DFT results

GW (G0W0 from PBEsol) run on Ti2Pt2GeSi (P-4m2), +4.5% shear strain between [001] and [110] finished: calculated minimum direct energy gap = 1.087 eV
PBE+SOC run on zinc blende aluminum antimonide finished: calculated minimum direct energy gap = 1.049 eV [measured: smallest direct gap = 2.15 eV]
PBE run on AlBN2 (No. 156) finished: calculated minimum direct energy gap = 5.060 eV
GW (G0W0 from PBEsol) run on 2H-silicon carbide, -0.8% (11-20) biaxial strain finished: calculated minimum direct energy gap = 4.939 eV [measured: unstrained SiC (3C, F-43m): smallest direct gap = 6.0 eV (298 K)]
r2SCAN run on hexagonal lanthanum oxysulfide (No. 164) finished: calculated minimum direct energy gap = 3.593 eV
HSE06@PBE run on ZnSiN2 (P3m1) finished: calculated minimum direct energy gap = 2.232 eV
GW (G0W0 from PBE) run on AlBNP (No. 156), +2.4% (0001) biaxial strain finished: calculated minimum direct energy gap = 2.259 eV
GW (G0W0 from PBEsol) run on B1 sodium fluoride, [110] axis strained uniaxially by -2% finished: calculated minimum direct energy gap = 10.66 eV [measured: unstrained NaF (Fm-3m): band gap = 11.5 eV (approximate)]
LDA run on half-Heusler ZrCoSb (No. 216), lattice parameters set to ZrCoBi values finished: calculated minimum direct energy gap = 1.727 eV
r2SCAN+D3(BJ) run on cubic zinc selenide finished: calculated minimum direct energy gap = 1.939 eV [measured: band gap = 2.8 eV (cubic)]
GW (G0W0 from PBE) run on LiPN2 (No. 122), P = 20 GPa finished: calculated minimum direct energy gap = 5.867 eV
HSE06+D3(BJ) run on cubic BAs (F-43m), +1% biaxial strain in the (001) plane finished: calculated minimum direct energy gap = 3.943 eV [measured: unstrained BAs (F-43m): smallest direct gap = 4.12 eV (298 K, ellipsometry)]
GW (G0W0 from PBE) run on wurtzite ZnO (P63mc) finished: calculated minimum direct energy gap = 2.022 eV [measured: band gap = 3.37 eV (wurtzite)]
PBE+D3 run on rock-salt CaSe (Fm-3m) finished: calculated minimum direct energy gap = 3.141 eV [measured: smallest direct gap = 4.9 eV]
PBEsol run on rutile tin dioxide, -1.5% (001) biaxial strain finished: calculated minimum direct energy gap = 1.054 eV [measured: unstrained SnO2 (rutile, P42/mnm): band gap = 3.5 eV]
GW (G0W0 from PBE) run on cubic perovskite KTO, P = 2 GPa finished: calculated minimum direct energy gap = 3.992 eV [measured: KTaO3 (Pm-3m) at ambient pressure: smallest direct gap = 4.35 eV (single crystal, spectroscopic ellipsometry)]